Computed values

| crystal | symmetry | system | functional | computed bandgap energy [eV] | experiment |
|---|---|---|---|---|---|
| hexagonal intermetallic ZnZr3 | P-6m2, No. 187 | - | DFT-r2SCAN | 0.00 | - |
| VNb2CN2 | I4/mmm | on the lattice of TiNb2CN2 | DFT-HSE06 | 0.00 | - |
| ilmenite-type sodium manganese trichloride | - | - | DFT-HSE06 | 5.20 | - |
| orthorhombic YMn2Si2 (yttrium manganese silicide) | Fmmm, No. 69 | - | DFT-HSE06 | 0.00 | - |
| Sr3GeO5 | P-43m | at 10 GPa | TPSSh | 3.67 | - |
| orthorhombic Ba4SeTe3 | Cmmm, No. 65 | - | CAM-B3LYP | 5.06 | - |
| orthorhombic TiZr2SiO8 | C222, No. 21 | - | DFT-HSE06 | 4.18 | - |
| Ti4Al3 | I4/mmm | - | DFT-HSE06 | 0.00 | - |
| tetragonal Ag2LuGaSe4 (silver lutetium gallium selenide) | I-4, No. 82 | - | DFT-HSE06 | 2.18 | - |
| tetragonal CdZn3O4 (cadmium zinc oxide) | P-4m2, No. 115 | +0.5% uniaxial strain along [001] | r2SCANh | 1.49 | CdZn3O4 (alloy, P63mc): band gap 2.46 eV (film, near-band-edge luminescence) |
| trigonal intermetallic InGa5Bi6 | P3m1, No. 156 | -3% biaxial strain in the (0001) plane | DFT-PBEsol | 0.00 | - |
| Th3P4-type hafnium(IV) nitride | - | +3% uniaxial strain along [110] | DFT (LDA) | 0.91 | unstrained Hf3N4 (I-43d): band gap 2.05 eV (soft X-ray absorption and emission spectroscopy) |
| monoclinic Ga2In3P4Sb | Cm, No. 8 | - | GW (G₀W₀@r2SCAN) | 1.27 | - |
| hexagonal KLiS (potassium lithium sulfide) | P-6m2, No. 187 | - | TPSSh | 3.57 | - |
| orthorhombic CaCu2C2 (calcium copper carbide) | Fddd, No. 70 | on the lattice of CaRu2C2 | DFT-PBEsol | 0.00 | - |
| trigonal Cd2HgS2Te | P3m1, No. 156 | - | HISS | 0.45 | - |
| orthorhombic intermetallic TiMo2Al | Ama2, No. 40 | - | SCAN | 0.00 | - |
| rhombohedral Sc2InYN4 (scandium indium yttrium nitride) | R3m, No. 160 | - | evGW0@r2SCAN | 1.67 | - |
| BaScAu2Ga2 | P-3m1 | - | DFT-r2SCAN | 0.00 | - |
| trigonal Cd3Se2Te | P3m1, No. 156 | - | PBE0 | 1.61 | - |
| tetragonal silicon disulfide | I-42d, No. 122 | -4.5% uniaxial strain along [001] | HSEsol | 4.22 | - |
| KNaBa2Br6 | R3 | -0.75% biaxial strain in the (0001) plane | GW (G₀W₀@r2SCAN) | 7.19 | - |
| rhombohedral CdPb4STe4 | R3m, No. 160 | +2.4% shear strain between [11-20] and [1-100] | HSE12s+SOC | 0.48 | - |
| cubic HfRu2Si (hafnium ruthenium silicide) | Fm-3m, No. 225 | - | HSEsol | 0.84 | - |
| Cs2ThI2Br4 | C2/m | - | DFT-HSE06 | 4.73 | - |
| AuGaSe2 | P-4m2 | - | HISS | 0.42 | - |
| tetragonal Hf2CO | I41/amd, No. 141 | - | HSE12s+SOC | 0.00 | - |
| tetragonal intermetallic TaNb3Pd4 | I4/mmm, No. 139 | - | DFT-HSE06 | 0.00 | - |
| trigonal PbSi4C4Sn | P3m1, No. 156 | - | DFT-HSE06 | 0.00 | - |
| hexagonal MgCdZnTe3 (magnesium cadmium zinc telluride) | P63mc, No. 186 | - | DFT-HSE06 | 1.91 | - |
| SrIn2S2Se2 | Cccm | - | DFT-HSE06 | 2.90 | - |
| trigonal Ge3SeTe2 | P3m1, No. 156 | +1.2% biaxial strain in the (0001) plane | DFT (LDA) | 0.46 | - |